Computed values

C₁₆H₈Br₂P₂O₂ (space group P2₁/c, #14)
functional: HSE06+D3
remark: doubtful: the cells may differ in a second way, such as a distortion that only some of them made, so their differences needn't come from the stated change
volume: 12.0 Å³/atom

Al₄NAsSb₂ (space group P3m1, #156)
functional: OFR2
remark: doubtful: it includes the strain energy of another functional's geometry
formation energy: -0.19 eV/atom

AgSnBi (space group Fddd)
functional: SG4
density of states within about 0.4 eV of the Fermi level: 0.414 states/eV per atom

Cu2CdGeS2Te2 (space group Fmm2), +0.75% uniaxial strain along [001]
functional: HSE06
lattice constant a: 8.197 Å
lattice constant b: 8.345 Å
lattice constant c: 11.38 Å
density: 5.389 g/cm³
mean distance to the nearest neighbour: 2.416 Å
shortest distance from Cd to its first shell of neighbours: 2.636 Å

WCu₂Al (space group P4/mmm, #123)
functional: HSE06
remark: without LO-TO splitting
highest zone-center phonon frequency: 303 cm-1

mercury telluride (space group P6₃/mmc, #194), external pressure of 0.5 GPa
functional: HSE06
remark: doubtful: it relaxed to a cell whose proportions differ from the given one's by over 8%
density of states within about 0.2 eV of the Fermi level: 0.221 states/eV per atom
mean Fermi velocity: 1.816 10⁵ m/s

Ta₂CrGe₃C₆ (space group P3m1, #156)
functional: PBEsol
lowest optical phonon at the zone centre (negative if imaginary): 42.90 cm⁻¹

Ag3CuSe2 (space group R32), -1.5% biaxial strain in the (11-20) plane, other dimensions held
functional: PBEsol
calculated band gap: 0.00 eV

ZnHg2STe2 (space group P3m1)
functional: vdW-DF-cx
calculated band gap: 0.00 eV

Pt3SnSb2 (space group Cmcm)
functional: MACE-MPA-0 (machine-learned potential)
remark: without LO-TO splitting
highest zone-center phonon frequency: 175 cm-1

rhombohedral double perovskite Ba₂BiTaO₆
functional: evGW0@PBEsol
calculated smallest direct gap: 3.728 eV
median energy of the optical transitions: 8.095 eV
lab value: Ba2BiTaO6 (R-3): band gap 3.2 eV (film, 40 nm, optical absorption)

Zr₂PbP (space group P6₃/mmc, #194), -1% (10-10) biaxial strain
functional: BLYP
remark: doubtful: the average over energy may be far from the value at the Fermi level itself, and can even change the other way
density of states within about 0.2 eV of the Fermi level: 0.755 states/eV per atom